{"formula": "Ge5S6", "sg": "F-43m", "case": "(110) surface", "xc": "r2SCAN", "surface energy σ [J/m^2]": 0.4}
{"formula": "Pt3Ga2Si4", "sg": "P-3m1", "case": "(01-13) surface", "xc": "r2SCAN", "work function φ [eV]": 5.0}
{"formula": "Al4Zn7Cu6Se16", "sg": "No. 217", "xc": "r2SCAN", "volume per atom [Å^3/atom]": 22}
{"formula": "Au2CoFe6", "sg": "No. 71", "xc": "r2SCAN", "bulk elastic modulus [GPa]": 168}
{"formula": "CuZrGe2", "sg": "No. 129", "case": "(001) facet", "xc": "r2SCAN", "surface energy σ [J/m^2]": 1.5}
{"formula": "YKS2", "sg": "No. 166", "xc": "r²SCAN+rVV10, without spin-orbit coupling, at 300 K", "DOS effective mass of electrons mde [m₀]": 1.44, "hole DOS mass [m₀]": 1.72}
{"formula": "monoclinic Ti2Sm2O7", "xc": "r2SCAN", "calculated density [g/cm^3]": 6.34, "energy above the convex hull of competing phases [meV atom⁻¹]": -26}
{"formula": "PbSnB2O6", "sg": "No. 148", "xc": "HSE06", "calculated direct band gap [eV]": 5.52}
{"formula": "Mo3TiC4", "sg": "No. 164", "case": "(10-12) facet", "xc": "r2SCAN", "work function φ [eV]": 5.0}
{"formula": "Zr10RbO4N8", "sg": "No. 11", "xc": "r2SCAN", "volume per atom [Å^3/atom]": 14}
{"formula": "ZrO2", "sg": "No. 148", "xc": "r2SCAN", "magnetic moment [Bohr magnetons per atom]": 0.0}
{"formula": "NiAu31Tl15PbSb4P28", "sg": "Pm", "xc": "r2SCAN", "enthalpy of formation [eV/atom]": -0.2}
{"formula": "Zn2Ir2Fe", "sg": "No. 139", "xc": "r2SCAN", "bulk elastic modulus [GPa]": 206}
{"formula": "Pt5AlSi", "sg": "P4/mmm", "xc": "r2SCAN", "modulus of rigidity [GPa]": 92, "Young's modulus [GPa]": 245}
{"formula": "WBeO4", "sg": "No. 216", "xc": "r2SCAN", "stabilisation energy of the self-trapped hole relative to the delocalised hole [eV]": 0.41, "STH level depth [eV]": 0.99}
{"formula": "MoW3As8Te8", "sg": "No. 160", "xc": "HSE06", "calculated band gap with SOC [eV]": 0.88}
{"formula": "Pd6YSr", "sg": "No. 123", "xc": "r2SCAN", "bulk elastic modulus [GPa]": 111}
{"formula": "Al6Ag7YO14", "sg": "No. 148", "xc": "r2SCAN", "enthalpy of formation [eV/atom]": -2.2}
{"formula": "Ca4NaCsSiAs2", "sg": "No. 10", "xc": "r2SCAN", "enthalpy of formation [eV/atom]": -0.8}
{"formula": "BeMgSi2O3N2", "sg": "No. 194", "xc": "r2SCAN", "bulk elastic modulus [GPa]": 97}
{"formula": "Ti19Ge4N16", "sg": "R-3m", "xc": "r2SCAN", "modulus of rigidity [GPa]": 147, "Young's modulus [GPa]": 365}
{"formula": "NaOH", "sg": "No. 14", "xc": "r²SCAN+rVV10", "volume per atom [Å^3/atom]": 10, "measured": "NaOH (P21/m): volume = 10.98 Å³/atom (diffraction)"}
{"formula": "Be2BaAs2", "sg": "No. 139", "xc": "r2SCAN", "volume per atom [Å^3/atom]": 20}
{"formula": "long-period superstructure epsilon-SnCu3", "case": "(010) facet", "xc": "RPBE", "E_ads(O) from RPBE [eV]": 1.18, "*OOH adsorption energy ΔE from RPBE [eV]": 3.74, "RPBE adsorption energy of O relative to that of OOH [eV]": -2.56}